Calculations on AgSn [P3m1, #156] with PET-OMAD-S (machine-learned potential) yield a formation energy of 0.07 eV per atom.

Calculations on LaYO₃ [P-3m1, #164] with DFT-LDA yield a volume of 14.2 Å³ per atom.

With DFT (PBEsol), we obtain for rock-salt CdTe [Fm-3m, #225] (biaxial ε_∥ = -3%, (001) plane) a volume of 25.8 Å³ per atom. Experimentally, unstrained CdTe (F-43m) has a volume of 34.01 Å³/atom (diffraction).

With MACE-MPA-0 (machine-learned potential), we obtain for PbSrSn₂O₆ [Fm-3m, #225] a lowest optical phonon at the zone centre (negative if imaginary) of -177.5 cm⁻¹.

Calculations on SiO₂ [Cc, #9] (under uniaxial strain of -4.5% in the [100] direction) with DFT (PBEsol) (remark: doubtful) yield a hole mass (harmonic mean over directions) of 2.086 m_e.

With DFT (PBE), we obtain for TmFe₆Sn₆ [P6/mmm, #191] a volume of 17.4 Å³ per atom.

With PBE+D3(BJ), we obtain for W2Sn2S3Se5 [P3m1] a density of states within about 0.4 eV of the Fermi level of 0.208 states/eV per atom.

Calculations on WMoO₂S₂ [P-6m2, #187] (at a pressure of 2 GPa) with PBE+D3(BJ) yield a density of states within about 0.2 eV of the Fermi level of 0.113 states/eV per atom.

With SevenNet-l3i5 (machine-learned potential), we obtain for InGaSe₂ [I222, #23] a lowest optical phonon at the zone centre (negative if imaginary) of -60.07 cm⁻¹.

With DFT (PBE), we obtain for WMo₂N₃ [P-3m1, #164] a volume of 10.2 Å³ per atom.

Calculations on Sn₂Si₃CGe₄ [R3m, #160] with PET-OMAD-S (machine-learned potential) yield a lowest optical phonon at the zone centre (negative if imaginary) of 20.32 cm⁻¹.

With MACE-MPA-0 (machine-learned potential), we obtain for InGaN₂ [P3m1, #156] (under uniaxial strain of -4.5% in the [1-100] direction) an energy relative to the unstrained cell of 14.36 meV/atom and a uniaxial stress, positive in tension of -7.452 GPa.

Calculations on HfW₂CN₂ [P3m1, #156] (at a pressure of 12 GPa) with PET-OMat-S (machine-learned potential) yield a volume of 10.5 Å³ per atom.

With DFT (PBE), we obtain for rutile WO₂ a volume of 11.2 Å³ per atom. As measured, WO2 (P21/c) has a volume of 11.09 Å³/atom (diffraction).

With DFT (PBEsol), we obtain for Cs₂HgO₂ [I4/mmm, #139] (biaxial ε_∥ = -2%, (001) plane) a calculated band gap of 2.04 eV.

With DFT (PBEsol), we obtain for Ba2BiTaO6 [R-3] (remark: doubtful: it includes the strain energy of another functional's geometry) an energy relative to the Fm-3m structure of -19.74 meV/atom.

Calculations on FeMo₂ [P-3m1, #164] (ordered P-3m1 structure with 67% unlike-atom pairs) with DFT (PBEsol) yield a formation energy of 0.14 eV per atom.

Calculations on a sheet of Ge2TeSe (+1% uniaxial strain along a shortest lattice vector) with DFT-LDA yield an electron effective mass of 0.12 electron masses.

Calculations on SiGe₇ [P3m1, #156] (under uniaxial strain of -4.5% in the [0001] direction) with DFT (PBEsol) yield a lowest optical phonon at the zone centre (negative if imaginary) of 44.61 cm⁻¹.

With r2SCAN meta-GGA, we obtain for VWN₂ [Pmn2₁, #31] (biaxial ε_∥ = +4.5%, (001) plane) a calculated band gap of 0.00 eV.

Calculations on PbGe₅ [C2/m, #12] (+3% [100] uniaxial strain, lateral dimensions fixed) with DFT (PBEsol) (remark: doubtful) yield an energy relative to the unstrained cell of 7.121 meV/atom.

With HSE06@PBE, we obtain for Cd₄Zn₂S₃Se₃ [P3m1, #156] (shear strain of +4.5% between the [11-20] and [0001] directions) a calculated band gap of 1.60 eV.

With GFN1-xTB (tight binding), we obtain for SnGe₄Si₇ [Cm, #8] an elastic Debye temperature of 368.1 K.

With HSE06@PBE, we obtain for Mg4SnSiO8 [P3m1] (+1% uniaxial strain along [0001]) a calculated smallest direct gap of 4.676 eV.